Simulation summary

Sb2SSeTe (#11) by evGW@r2SCAN => calculated bandgap 0.38 eV
VPd5Zn (P4/mmm) by PET-OMat-S (machine-learned potential) => isotropic shear modulus μ (Hill approximation) 57.92 GPa, E_VRH 152.0 GPa, elastic modulus C11 208.9 GPa, elastic modulus C12 100.9 GPa, elastic modulus C13 113.4 GPa, elastic modulus C33 152.0 GPa
rock-salt CdS (Fm-3m) by r2SCAN => unit-cell edge length a 5.453 angstrom, ρ_calc 5.917 g/cm3, mean nearest-neighbor separation 2.727 angstrom, mean separation ⟨d⟩ between cadmium and its 6 closest neighbors 2.727 angstrom; vs expt.: a = 5.464 Å (powder); CdS (phase not stated): density 4.82 g/cm³ (single crystal, hexagonal, class 6mm)
SrPd2SiSb (#107) by PBEsol => calculated bandgap 0.00 eV
ZrNiCdAl (#187) by SevenNet-0 (machine-learned potential) => E_f -0.23 eV atom⁻¹
magnesium metavanadate (#12), uniaxially strained by -3.6% along [100], zero transverse strain by evGW0@r2SCAN (remark: doubtful: a label or description may not fit the structure that was computed) => calculated E_g^dir 5.527 eV
PoTeSe4 (#5) by r2SCAN+D3(BJ) => hole effective mass (harmonic mean over directions) 0.264 m₀, ω_max(Γ) of the simulation cell 204.4 cm^-1, mixing enthalpy with respect to C2 TeSe2 and C2 PoSe2 6.662 meV/atom
HfSi3C4 (R3m) by HSE06 => lowest optical-branch frequency at the BZ center (negative for an imaginary mode) 52.25 cm^-1
ScNbGe (#129) by r2SCAN => E_f -0.72 eV atom⁻¹
Zr3Pd4P4 (#121) by MS1 => E_f -0.85 eV atom⁻¹
WMoAl10 (P312) by EAM (force field) => elastic modulus C44 14.43 GPa, polycrystalline Poisson's ratio ν (Hill average) 0.364, isotropic aggregate V_P 4.642 km s⁻¹, v_t (polycrystal) 2.144 km s⁻¹, elastic-constant Debye temperature T_D 279.8 K
AuAgAl2 (P4/mmm) by v2-sregTM (remark: doubtful) => average band velocity magnitude at E_F 9.571 10⁵ m/s
HfTa3P2 (I4mm) by PET-OMAD-S (machine-learned potential) => volume per atom 16.1 Å^3/atom
Pt6Cd3Ag (#6) by PBEsol => E_f -0.14 eV atom⁻¹
Pd4Se (#114), -3% biaxial (001) strain at constant perpendicular cell length by r2SCAN => calculated bandgap 0.00 eV; vs expt.: unstrained Pd4Se (P-421c): band gap 0 eV (a metal, no gap)
BeHg2Zn2Te5 (#160) by r2SCAN => electron effective mass m* 0.06 m₀
Rb2CdFCl3 (#71) by PBEsol => bulk modulus K 26 GPa
SnH3Cl (#36), at 4 GPa by HSE06+D3 => calculated bandgap 5.45 eV
Al2GaPO7 (Cm) by r2SCAN => static relative permittivity 7.6
LaCuSi (P63/mmc), on the lattice of LaZnSi by HSE06 => electronic density of states near the Fermi level (within about 0.2 eV) 0.441 states/eV per atom
Zn3Hg3SeTe5 (#25) by Stillinger-Weber (force field) => lowest optical-branch frequency at the BZ center (negative for an imaginary mode) 27.99 cm^-1
Ca2CoNiIn4 (#38) by PBEsol => electronic density of states near the Fermi level (within about 0.2 eV) 0.653 states/eV per atom, isotropic shear modulus μ (Hill approximation) 33.08 GPa, E_VRH 84.96 GPa, polycrystalline Poisson's ratio ν (Hill average) 0.284, isotropic aggregate V_P 4.079 km s⁻¹, v_t (polycrystal) 2.239 km s⁻¹
Ga3SbN3As (#156), in the Ga3AlN3As lattice by r2SCAN+SOC => electronic density of states near the Fermi level (within about 0.2 eV) 0.117 states/eV per atom
YPd2As2 (#164) by optB88-vdW => E_f -0.73 eV atom⁻¹
NbVPt8 (#65) by r2SCAN => ρ_calc 18.58 g/cm3, mean nearest-neighbor separation 2.736 angstrom, unit-cell edge length a 3.893 angstrom, b lattice parameter 20.12 angstrom, unit-cell edge length c 3.890 angstrom, mean distance between the platinum site and the 12 closest atoms 2.796 angstrom
Au3VSSe3 (#160) by PBEsol => volume per atom 25.6 Å^3/atom
silver gallium ditelluride (#160) by r2SCAN+SOC => volume per atom 31.4 Å^3/atom; vs expt.: AgGaTe2 (I-42d): volume 29.51 Å³/atom (diffraction)
Sr2Fe2OS2Cl2 (#139), uniaxial strain ε = -2% along [001] by HSE06 => magnetic moment per atom 0.89 Bohr magnetons per atom
Sc2AuZnSi2 (#187), in the La2AuZnSi2 lattice by r2SCAN => electronic density of states near the Fermi level (within about 0.2 eV) 0.612 states/eV per atom
MgHgZnSe3 (#8) by r2SCAN+D3(BJ) => calculated bandgap 1.28 eV
MnZnS2 (#115) by PBEsol+DMFT => maximum PM-phase persistent d-shell moment 4.709 μB, largest instantaneous d-shell magnetic moment 4.740 μB
V2Ir3Sn (#123) by MACE-MPA-0 (machine-learned potential) => lowest optical-branch frequency at the BZ center (negative for an imaginary mode) 25.54 cm^-1